HSE06 predicts that Li$_3$S$_4$U (space group I4/mmm) has a calculated min. direct gap of 2.24 eV.
HSE06 predicts that BH$_2$Li (space group Cm) has a calculated min. direct gap of 3.75 eV and a calculated band gap including spin-orbit coupling of 3.43 eV.
HSE06 predicts that N$_3$PuRa$_2$ (space group Cmcm) has a calculated min. direct gap of 0.89 eV.
r2SCAN+rVV10 predicts that Cl$_6$RbTlZn$_2$ (space group C2/c) has a calculated min. direct gap of 4.93 eV and a calculated band gap including spin-orbit coupling of 4.51 eV.
r²SCAN gives Cs2TlTiOF5 (space group I4mm) a calculated min. direct gap of 3.83 eV and a calculated band gap including spin-orbit coupling of 3.80 eV.
HSE06 predicts that F$_6$Ga$_2$Ti (space group P-3m1) has a calculated min. direct gap of 1.29 eV and a calculated band gap including spin-orbit coupling of 1.23 eV.
HSE06 gives Al$_2$Se$_4$Zn (space group I-42m) a calculated min. direct gap of 3.08 eV, a calculated band gap including spin-orbit coupling of 2.95 eV and a calculated E$_g$^dir (with SOC) of 2.95 eV. Measurements on Al2Se4Zn (I-4) find a band gap of 3.52 eV (at 13 K, by optical spectroscopy, on a single crystal) and a band gap of 3.5 eV (single crystal, 298 K).
HSE06 predicts that AgBHg$_2$S$_4$ (space group Pmn2$_1$) has a calculated min. direct gap of 1.64 eV, a calculated band gap including spin-orbit coupling of 1.63 eV and a calculated E$_g$^dir (with SOC) of 1.63 eV.
r2SCAN+U gives MnO$_6$Sb$_2$Te (space group C2/c) a calculated min. direct gap of 2.41 eV and a calculated band gap including spin-orbit coupling of 2.37 eV.
r²SCAN predicts that Ba$_3$CuO$_9$Sb$_2$ (space group Cmc2$_1$) has a calculated min. direct gap of 0.77 eV and a calculated band gap including spin-orbit coupling of 0.77 eV.
HSE06 predicts that BiCr$_2$GeO$_8$ (space group Cmmm) has a calculated min. direct gap of 0.38 eV.
HSE06 gives FrMnFeF6 (space group Imma) a calculated min. direct gap of 1.82 eV and a calculated band gap including spin-orbit coupling of 1.82 eV.